Computed values

## Al3NP2 [Imm2], at 20 GPa
PBEsol+D3 results
volume: 14 Å³ per atom

## AgNiP [P4/nmm]
r²SCAN results
volume: 14 Å³ per atom

## A15 Mo3Si
PET-OMAD-S (machine-learned potential) results
volume: 14 Å³ per atom
expt.: volume = 14.58 Å³/atom (diffraction)

## YAgSe2 [P-421m]
r2SCAN+D3(BJ) results
volume: 24 Å³ per atom

## Al4P3As [R3m], pressure: 8 GPa
LAK results
volume: 20 Å³ per atom

## BaSr3SbBr5 [Imm2], (010) plane strained biaxially by -0.8%
GGA-PBEsol results
volume: 36 Å³ per atom

## CoAl3 [Cmcm]
DFT-LDA results
volume: 13 Å³ per atom

## InAlS3 [R3c]
PET-OMat-S (machine-learned potential) results
volume: 20 Å³ per atom

## rhombohedral BaTiO3 [R3m], (11-20) plane strained biaxially by -1.6%
rigid-ion Morse (force field) results
remark: doubtful
volume: 13 Å³ per atom
expt.: unstrained BaTiO3 (R3m): volume = 12.84 Å³/atom (diffraction)

## TaNb5As2P4 [Imm2]
r2SCAN+SOC results
volume: 16 Å³ per atom

## B3As2Sb [P-4m2]
r²SCAN results
volume: 15 Å³ per atom

## Ag2GaInO4 [P-3m1]
r²SCAN results
volume: 13 Å³ per atom

## TiCl4 [I-42m]
r2SCAN+D3(BJ) results
volume: 29 Å³ per atom
expt.: TiCl4 (P21/c): volume = 29.62 Å³/atom (150 K, diffraction)

## LaZr2Ir2 [I4/mmm]
vdW-DF2 results
volume: 24 Å³ per atom

## ZrMoSi6 [P4/mmm]
BEEF-vdW results
volume: 15 Å³ per atom

## LiCaN [P42/mmc]
GGA-PBEsol results
volume: 15 Å³ per atom

## NaLiClBr [Pmm2]
r²SCAN results
volume: 27 Å³ per atom

## Zr7Au [P4/mmm]
PET-OMAD-S (machine-learned potential) results
remark: doubtful: it relaxed to a cell whose proportions differ from the given one's by over 8%
volume: 21 Å³ per atom

## Mg2Y6Ga3Si [I4mm]
r2SCAN+D3(BJ)-ATM results
volume: 24 Å³ per atom

## Ti2SSe2Te [P3m1]
r2SCAN+rVV10 results
volume: 23 Å³ per atom

## SrMg2Sn2 [I4/mmm], +2.4% [110] uniaxial strain
r2SCAN-L results
volume: 28 Å³ per atom

## Sr2Zn3O5 [Immm]
HSE results
volume: 13 Å³ per atom

## Y3PtAl3Sn2 [P-62m]
GGA-PBEsol results
volume: 21 Å³ per atom

## K2Cd2F4BrCl [I4mm]
WC results
volume: 22 Å³ per atom

## CaCuZn2Sn [Fmm2]
r²SCAN results
remark: doubtful: it relaxed to a cell whose proportions differ from the given one's by over 8%
volume: 20 Å³ per atom

## Zn2SnSiN4 [I-4]
DFT-LDA results
volume: 11 Å³ per atom

## Hf3In [Pm-3n]
r²SCAN results
volume: 22 Å³ per atom

## Sn3GeO8 [C2/m]
r2SCAN+rVV10 results
volume: 11 Å³ per atom

## LiAgB2S4 [I-4]
GGA-PBEsol results
volume: 15 Å³ per atom

## In3GaAl2N6 [P3m1]
HSE results
volume: 13 Å³ per atom

## Rb2CuAuC4 [Pmmm], pressure: 1.5 GPa
HSE results
volume: 25 Å³ per atom

## In2AsBi [I-42d]
r²SCAN results
volume: 33 Å³ per atom